PBE+D3 run on Ag (Fm-3m, no. 225) finished: orientation-averaged shear modulus G = 35.1 GPa, isotropic Young's modulus = 95.3 GPa, isotropic transverse contraction ratio = 0.358, C11 = 136 GPa, C12 = 99.3 GPa, C13 = 99.3 GPa; vs experimental value: shear modulus = 27 GPa (approximate), Young's modulus = 82.7 GPa (293 K, isotropic aggregate), Poisson's ratio = 0.37 (polycrystal, 295 K), C11 = 124 GPa (fcc, 298 K), C12 = 93 GPa (single crystal, 300 K)
G0W0 from HSE06 with spin-orbit coupling run on MgFe2O4 (Imma), on the r2SCAN+U structure finished: calculated VBM–CBM gap = 3.63 eV
r²SCAN run on hexagonal Ni2P finished: formation energy from the elements = -0.48 eV per atom; vs experimental value: formation enthalpy = -44.17 kcal/mol (298 K)
B3LYP run on cubic Co3O4 finished: formation energy from the elements = -1.56 eV per atom; vs experimental value: formation enthalpy = -892 kJ/mol (298 K, thermochemical tables)
vdW-DF3-opt2 run on monoclinic SrCrO4 finished: unit cell dimension a = 6.715 Å, lattice parameter b = 7.375 Å, unit-cell edge length c = 8.575 Å, lattice angle β = 126.71 deg; vs experimental value: a = 7.065, b = 7.376, c = 6.741 Å (monazite-type, P21/n setting, powder XRD, on the paper's own axes)
PBE0 run on Ba4B11O20F (Cmc2_1, no. 36), using the r²SCAN-relaxed structure finished: calculated smallest direct band-gap energy Eg,dir = 7.45 eV
vdW-DF3-opt2 run on tetragonal Mo5Si3 (I4/mcm) finished: formation energy from the elements = -0.38 eV per atom; vs experimental value: formation enthalpy = -285 kJ/mol (298 K)
r²SCANh run on monoclinic GeP, geometry optimized at the r²SCAN+rVV10 level finished: calculated VBM–CBM gap = 1.16 eV; vs experimental value: band gap = 0.9 eV
r²SCAN run on Cu2O(SO4) (C2/m) finished: unit cell dimension a = 9.369 Å, lattice parameter b = 6.315 Å, unit-cell edge length c = 7.661 Å, lattice angle β = 122.49 deg; vs experimental value: a = 9.355, b = 6.312, c = 7.628 Å (monoclinic dolerophanite, C2/m setting, x-ray diffraction, on the paper's own axes)
PBE+D3 run on half-Heusler MnNiSb (F-43m) finished: cell volume per atom = 16.6 Å³/atom; vs experimental value: volume = 17.23 Å³/atom (diffraction)
optB86b-vdW run on Cs2CO3 (P2_1/c, no. 14) finished: calculated smallest direct band-gap energy Eg,dir = 3.58 eV
G0W0 from HSE06 run on Bi4GeTe7 (P-3m1, no. 164), geometry optimized at the r²SCAN+rVV10 level finished: calculated smallest direct band-gap energy Eg,dir = 1.02 eV; vs experimental value: band gap = 0.22 eV (0 K, intrinsic conductivity against temperature)